Computed values

At the DFT-LDA level, SrCaZrTiO6 (I-4) shows a formation energy of -3.63 eV/atom.
According to DFT-LDA, Lu2Si4TaNbO16 (P-4m2, no. 115) (remark: doubtful: it includes the strain energy of another functional's geometry) has a formation energy of -3.38 eV/atom.
According to PET-OMat-S (machine-learned potential), CsCl-type PbLi has a formation energy of -0.29 eV/atom. Measurements on PbLi (Pm-3m) find a formation enthalpy of -61.2 kJ/mol, or -0.317 eV/atom (β-brass type, 298 K).
At the GGA-PBE level, strontium hafnium ruthenium oxide (Sr2HfRuO6) (I4/m, no. 87) (remark: doubtful: it includes the strain energy of another functional's geometry) shows a formation energy of -2.54 eV/atom.
At the optB88-vdW level, ruthenium cobalt silicide (RuCoSi2) (P2_1, no. 4) (remark: doubtful: it includes the strain energy of another functional's geometry) shows a formation energy of -0.43 eV/atom.
At the PBE+D3(BJ) level, an isolated sheet of GaTeCl (Pnnm, no. 58) (1 layer thick) shows a formation energy of -0.69 eV/atom.
According to PET-MAD-S 1.6+D3(BJ) (machine-learned potential), aluminum chloride (AlCl3) (C2/m, no. 12) has a formation energy of -1.85 eV/atom. Measurements on it find a formation enthalpy of -704.3 kJ/mol (298.15 K, evaluated thermochemical table).
According to GGA-PBE, RuB2-type OsB2 (remark: doubtful: it includes the strain energy of another functional's geometry) has a formation energy of -0.21 eV/atom.
According to r2SCAN meta-GGA, sodium tantalum oxide (NaTa2O6) (Fd-3m, no. 227) (remark: doubtful: it includes the strain energy of another functional's geometry) has a formation energy of -2.58 eV/atom.
According to GGA-PBEsol, BaSn3 (P63/mmc) has a formation energy of -0.53 eV/atom. In the lab, BaSn3 (P63/mmc) shows a formation enthalpy of -189 kJ/mol (from Ba and grey Sn).
According to PBE+D3(BJ), Hf4S4Te3Se (P1, no. 1) (remark: doubtful: it relaxed to a cell whose proportions differ from the given one's by over 8%) has a formation energy of -1.31 eV/atom.
At the MACE-MPA-0 (machine-learned potential) level, cubic perovskite PbCsCl3 shows a formation energy of -1.64 eV/atom.
According to rSCAN, LiSbSn2O6 (R3) (remark: doubtful: it includes the strain energy of another functional's geometry) has a formation energy of -1.68 eV/atom.
At the PET-OMat-S (machine-learned potential) level, AgAuPdSn intermetallic (Pmn2_1, no. 31) shows a formation energy of -0.22 eV/atom.
At the PET-MAD-S 1.6+D3(BJ) (machine-learned potential) level, yttrium aluminum nitride (YAl5N6) (P2/m, no. 10) shows a formation energy of -1.47 eV/atom.
According to GGA-PBEsol, δ-ZnCl2 has a formation energy of -1.18 eV/atom. As measured, ZnCl2 (Pna21) has a formation enthalpy of -415.1 kJ/mol (at 298 K).